First-principles data

ErFeC2 (Amm2, No. 38) was studied in SOGGA11, where its ΔEf equals -0.41 eV atom⁻¹.
Within revPBE0, Ag4TeF2 (I4/mmm, No. 139) is found to have a theoretical direct gap Eg,dir of 4.315 eV.
Ba2Nb5O9 (P4/mmm) (+3% biaxial strain in the (001) plane) was studied in HSE06, where its V/N equals 13.7 Å^3/atom. Experimentally, unstrained Ba2Nb5O9 (P4/mmm) has a volume of 13.29 Å³/atom (diffraction).
Within r²SCAN, CaMnCl5 (C2/c, No. 15) is found to have an electronic DOS in a window of about ±0.4 eV centered on the Fermi energy of 0.182 states/eV per atom, a near-EF spin polarization of 99.99 % and a maximum site-projected spin moment of 3.769 Bohr magnetons.
Within HSE12s, Pb2CoTeO6 (R-3, No. 148) (remark: doubtful: the run may have ended in a false, metastable or unconverged electronic or spin state) is found to have a theoretical band gap of 3.67 eV.
Hf5Te4 (I4/m, No. 87) (under +1.5% shear between [001] and [100]) was studied in r²SCAN, where its mean distance to the closest neighbouring atom equals 2.917 angstrom, its distance from hafnium to the closest atom in its first coordination shell equals 2.895 angstrom and its first-shell Hf bond distance (max.) equals 3.785 angstrom.
Within PBEsol, CrW2CN2 (I4/mmm, No. 139) is found to have a density of 13.21 g/cm³, a mean distance to the closest neighbouring atom of 2.074 angstrom, a unit cell dimension a of 2.824 angstrom, a cell parameter along the c axis of 14.50 angstrom and an average nearest-neighbor distance at the 6-coordinate W site of 2.151 angstrom.
K2NaYCl6 (R-3, No. 148) ((0001) in-plane biaxial strain of +3%) was studied in HSE06, where its unit cell dimension a equals 7.742 angstrom, its cell parameter along the c axis equals 17.73 angstrom, its density equals 2.181 g/cm³, its mean distance to the closest neighbouring atom equals 2.782 angstrom, its distance from sodium to the closest atom in its first coordination shell equals 2.885 angstrom and its first-shell Na bond distance (max.) equals 2.885 angstrom.
GaTaO4 (Cmmm, No. 65) was studied in HSE06, where its K0 equals 215 GPa.
Within LDA, TiNb3Se8 (P-3m1, No. 164) (at the lattice parameters of TiNb3S8) is found to have an electronic DOS in a window of about ±0.4 eV centered on the Fermi energy of 0.484 states/eV per atom.
Within HSE06+D3(BJ), TaNbS4 (P2/m) is found to have a theoretical band gap of 0.00 eV.
CaAu2SiS4 (I222) was studied in TASK, where its harmonic mean of the directional hole effective masses equals 0.665 m₀.
cubic perovskite NaNbO3 (at 8 GPa) was studied in HSE06+BSE, where its ground-state direct-exciton binding energy equals 0.306 eV, its lowest bright exciton energy equals 3.601 eV and its n at 589 nm including e–h interaction equals 2.454.
FePd (Pmma, No. 51) was studied in EAM (force field), where its V/N equals 13.4 Å^3/atom.
Within r²SCAN, Cu4Ga4SeSTe6 (Pm) is found to have a theoretical band gap of 0.00 eV.
Mg2CdCo4O7 (R3m, No. 160) was studied in r²SCAN, where its V/N equals 12.3 Å^3/atom.